Simulation summary

Experimentally, Si0.5Ge0.5 (diamond-type random alloy, Fd-3m) has a highest zone-centre phonon of 490 cm⁻¹ (film, 300 K, Raman scattering). When ordered Si<sub>0.5</sub>Ge<sub>0.5</sub> (R3m) ((0001)-plane biaxial strain: +1%) is calculated with GGA-PBEsol (remark: without LO-TO splitting), the top optical phonon is 450 cm⁻¹. When HfTiNi2Sn2 (Pmn21) (+3% biaxial strain in the (100) plane) is calculated with GGA-PBE (remark: without LO-TO splitting), the top optical phonon is 234 cm⁻¹. When Pb3P2As4I4 (P3m1) is calculated with PET-OMAD-S (machine-learned potential) (remark: without LO-TO splitting), the top optical phonon is 404 cm⁻¹. We ran PET-OMAD-S (machine-learned potential) on ordered Na<sub>0.5</sub>Li<sub>0.5</sub>C (Imm2) ((010)-plane biaxial strain: +2%) (remark: without LO-TO splitting) and found that its top optical phonon is 1870 cm⁻¹. Experiment gives unstrained SnO2 (rutile, P42/mnm) a highest zone-centre phonon of 776 cm⁻¹ (B2g Raman). When SnO<sub>2</sub> (P4<sub>2</sub>/mnm) (lattice parameters set to RuO<sub>2</sub> values) is calculated with RPBE (remark: without LO-TO splitting), the top optical phonon is 927 cm⁻¹. We ran PET-MAD-S 1.6+D3(BJ) (machine-learned potential) on AlPS<sub>4</sub> (P-42c) ((001)-plane biaxial strain: +3%) (remark: without LO-TO splitting) and found that its top optical phonon is 578 cm⁻¹. We ran GGA-PBEsol on ordered Si<sub>0.5</sub>Sn<sub>0.5</sub> (P6<sub>3</sub>mc) (remark: without LO-TO splitting) and found that its top optical phonon is 344 cm⁻¹. When ordered ZnS<sub>0.5</sub>Te<sub>0.5</sub> (P3m1) is calculated with Stillinger-Weber (force field) (remark: without LO-TO splitting), the top optical phonon is 419 cm⁻¹.